Crystal  Symmetry  System  Functional  Remark  Result  experiment
KCoO2  Cmme, no. 67  -2% biaxial strain in the (110) plane  PBEsol  -  maximum local spin moment 2.507 μB; E_strained − E_unstrained 6.101 meV/atom; average in-plane stress (tensile positive) -3.422 GPa  -
ordered Ge0.25Si0.75O2  C2, no. 5  +0.5% biaxial strain in the (001) plane  PBEsol  -  conduction-band effective mass 0.62 mₑ  -
MgZn2O3  P3m1  -  PBE  -  theoretical min. direct gap 1.186 eV  MgZn2O3 (alloy, P63mc): band gap 3.99 eV (film, optical transmission)
Zn2PCl  P3m1, no. 156  +3% biaxial strain in the (0001) plane, other dimensions held  PBE+D3(BJ)  -  mean nearest-neighbour distance 2.373 angstrom; shortest Zn–X distance (X in the first shell) 2.264 angstrom; distance from Zn to its farthest first-shell neighbor 2.601 angstrom  -
LaPdInO4  I4mm, no. 107  at 4 GPa  MACE-MPA-0 (machine-learned potential)  -  volume per atom 13.3 Å³ per atom  -
cubic gallium(III) nitride  -  +1% biaxial strain in the (110) plane  GFN1-xTB (tight binding)  -  volume per atom 13.1 Å³ per atom  unstrained GaN (P63mc): volume 11.52 Å³/atom (diffraction)
Sc2AlAs3  P-6m2  -  PET-MAD-S 1.6 (machine-learned potential)  -  volume per atom 20.4 Å³ per atom  -
ordered Sc0.5In0.5N  R-3m, no. 166  -  PBE  -  bulk modulus 179 GPa  -
HfSnTi2O8  P2, no. 3  -  LDA  doubtful  directionally averaged hole effective mass (harmonic mean) 2.585 mₑ  -
cubic BaTiO3  Pm-3m  -  PBEsol  -  theoretical bandgap 1.80 eV  band gap 3.41 eV (thermal gap from high-temperature equilibrium conductivity (above 600 C), conductivity minimum vs PO2)
In3Sb3P4As2  Cm, no. 8  -  r²SCAN  -  theoretical bandgap 0.00 eV  -
lithium indate (LiInO2)  I41/amd, no. 141  -3.6% biaxial strain in the (001) plane  PBEsol  -  frequency of the lowest Γ-point optical mode (negative values denote imaginary frequencies) 132.5 1/cm  -
GaS  -  sheet  rSCAN  -  ionisation energy 6.55 eV  -
MnNi  Amm2, no. 38  +3% uniaxial strain along [010]  PBEsol  -  distance from Mn to its farthest first-shell neighbor 2.583 angstrom; average lateral strain -0.772 %  -
ZrGeTe  P4/nmm, no. 129  +2.4% uniaxial strain along [001], other dimensions held  r²SCAN+rVV10  without LO-TO splitting  highest Γ-point phonon frequency 232 1/cm  -
Ba2YBiO6  Fm-3m, no. 225  on the lattice of Ba2YNbO6  PBEsol  -  frequency of the lowest Γ-point optical mode (negative values denote imaginary frequencies) -134.3 1/cm  -